First-principles data

Crystal  Symmetry  Case  Theory  Remark  Result  experimental value
Mo₂S₄Te₂V  #156  -  rev-vdW-DF2  -  net moment 0.07 μB/atom  -
Cd₄S₃Te₃Zn₂  #8  -  PBEsol  -  volume 26.8 Å³/atom  -
RaPbCl6  R-3  -  PBEsol  without LO-TO splitting  top optical phonon 260 cm-1  -
Au₄In₃Y₂  #164  -  r2SCAN  -  calculated band gap 0.00 eV  -
O₂Y  #12  -  PBEsol  -  calculated smallest direct gap 3.991 eV  -
S₂Se₄Sn₂Ta  #8  -  LDA  -  volume 23.8 Å³/atom  -
BaGe2  P6/mmm  -  PET-OMat-S (machine-learned potential)  -  volume 29.0 Å³/atom  BaGe2 (I41/amd): volume = 27.76 Å³/atom (diffraction)
FeOSe  #14  (100) plane strained biaxially by +2.4%  r2SCAN  -  energy relative to the unstrained cell 14.90 meV/atom; mean in-plane stress, positive in tension 7.973 GPa  -
W2As2Se  R-3m  -  r2SCAN+D3(BJ)  -  density of states within about 0.2 eV of the Fermi level 0.432 states/eV per atom  -
C₅FeS₅  #15  at p = 6 GPa  LDA  -  mean electron mass 4.42 m_e  -
CdS₄Zn₃  #121  -  PET-MAD-S 1.6+D3(BJ) (machine-learned potential)  -  volume 20.6 Å³/atom  -
RuTa₇  #139  -  HSE06  -  calculated band gap 0.00 eV  -
TaVTi2Se8  P-1  -  HSE06  -  calculated band gap 0.00 eV  -
CrHfF6  R-3  -  vdW-DF-cx  doubtful: it includes the strain energy of another functional's geometry  energy of formation -3.24 eV/atom  -
AsCoNi  #62  -  r2SCAN  -  density 8.891 g/cm³; mean distance to the nearest neighbour 2.265 Å; lattice constant a 6.059 Å; lattice constant b 3.498 Å; lattice constant c 6.788 Å; shortest distance from Ni to another atom 2.370 Å  -
hcp Ta  P63/mmc  -  AM05  -  calculated band gap 0.00 eV  Ta (Im-3m): band gap = 0 eV (a metal, no gap)
IrMoScTa  #216  -  PET-OMat-S (machine-learned potential)  -  shear modulus (Hill average) 81.71 GPa; Young's modulus (Hill average) 215.2 GPa; elastic constant C11 332.5 GPa; elastic constant C12 127.2 GPa; elastic constant C44 70.10 GPa; Poisson's ratio (Hill average) 0.317  -
GePb₄Se₃Te₂  #166  -  mBEEF  doubtful: it includes the strain energy of another functional's geometry  energy of formation -0.36 eV/atom  -
Ga₂V  #180  -  rMS-RPBEl  doubtful: it includes the strain energy of another functional's geometry  energy of formation -0.08 eV/atom  -
RbKC2O2  Cmcm  -3% uniaxial strain along [010]  TASK  doubtful  hole mass (harmonic mean over directions) 3.102 m_e  -
Al₃CuNi₃  #160  -  WC  -  calculated band gap 0.00 eV  -
Ba₂GeMg₆Si₂  #8  -  SevenNet-l3i5 (machine-learned potential)  -  energy of formation -0.26 eV/atom  -
beta-InSe  P63/mmc  -1% biaxial strain in the (0001) plane  r2SCAN+D3(BJ)  -  strain normal to the (0001) plane 0.680 %  -
PdSe2Br6  P-1  -  optB88-vdW  -  energy of formation -0.50 eV/atom  -